hybrid DFT (HSE06) run on 4H-ZnS, +1% biaxial strain in the (11-20) plane finished: computed energy gap = 3.25 eV; vs observed: unstrained ZnS (4H, P63mc): band gap 3.85 eV
rVV10 run on Sr3SiO in Imma, -0.5% biaxial strain in the (100) plane (remark: doubtful: the gap is so narrow that the bands may be crossed or inverted) finished: computed energy gap = 0.09 eV; vs observed: unstrained Sr3SiO (Pnma): band gap 0.84 eV (powder, diffuse reflectance)
hybrid DFT (HSE06) run on BaZr4O9 in Pmmn, on the lattice of BaTi4O9 finished: computed energy gap = 4.58 eV
HSE06@PBE run on SrAlGeH in P3m1 finished: computed energy gap = 1.22 eV
DSH run on C₇H₄NiO₂S₇ in C2/c, at 2 GPa finished: computed energy gap = 0.96 eV
DFT-PBEsol run on MoPt7 in P-6m2 finished: computed energy gap = 0.00 eV
AM05 run on fluorite CaF₂, +1.5% biaxial strain in the (110) plane finished: computed energy gap = 7.20 eV; vs observed: unstrained CaF2 (Fm-3m): band gap 12.1 eV (bulk)
HSE12s run on IrSi in P21/c finished: computed energy gap = 0.00 eV
hybrid DFT (HSE06) run on Cd₃ZnSe₃Te in Pm finished: computed energy gap = 1.61 eV
HSE06@PBE run on BaPbHf₂O₆ in Pmm2, +4.5% shear strain between [001] and [010] finished: computed energy gap = 4.96 eV
MS-B86bl run on P₄SiSe₈ in F-43m, on the lattice of V4SiSe8 finished: computed energy gap = 0.37 eV
hybrid DFT (HSE06) run on AmOCl in P4/nmm, +2.25% uniaxial strain along [110] (remark: doubtful) finished: computed energy gap = 2.26 eV